Calculated properties

compound & space group & system & theory & remark & result & measured \\
\hline
InGaAl4P6 & P3m1, No. 156 & - & PBEsol+SOC & - & computed direct band gap 1.385 eV & - \\
hexagonal LiHfNO & P$\bar{6}$m2 & - & PBEsol & - & B$_0$ 176 GPa & - \\
MgTe & F-43m & -2% biaxial strain in the (111) plane & PET-OMAD-S (machine-learned potential) & - & elastic strain energy 4.608 meV/atom; avg. in-plane stress (+ = tension) -1.147 GPa & - \\
tetragonal ScB$_2$C$_2$ & I4/mcm & - & PBEsol & - & B$_0$ 191 GPa & - \\
triclinic Cs$_2$Au$_2$HfSe$_3$S & P1 & - & PBEsol & - & cell volume per atom 29.0 Å3/atom & - \\
tetragonal LaNi$_2$P$_2$ & I4/mmm & -1% (001) biaxial strain & HSEsol+SOC & - & computed VBM–CBM gap 0.00 eV & unstrained LaNi2P2 (I4/mmm): band gap 0 eV (metallic, no gap) \\
cubic GaB$_3$N$_4$ & P$\bar{4}$3m & - & PBEsol & - & B$_0$ 316 GPa & - \\
cubic LuPdCuSn & F$\bar{4}$3m & fixed ScPdCuSn cell & PBEsol & without LO-TO splitting & highest optical phonon frequency at Γ 162 1/cm & - \\
trigonal Cs$_6$OTe$_2$ & P$\bar{3}$m1 & - & r2SCAN & - & cell volume per atom 43.0 Å3/atom & - \\
Ga3AlPAs3 & Pmm2 & - & mBEEF & doubtful: the cell may not be fully relaxed & cell volume per atom 22.3 Å3/atom & - \\
trigonal In$_3$Ga$_3$S$_3$Te$_2$Se & P31m & - & r2SCAN+D3(BJ) & - & electron effective mass 0.19 mₑ & - \\
rhombohedral ordered Al$_{0.5}$Ga$_{0.5}$N & R3m & -0.8% (0001) biaxial strain & vdW-DF-C09 & - & computed VBM–CBM gap 2.60 eV & - \\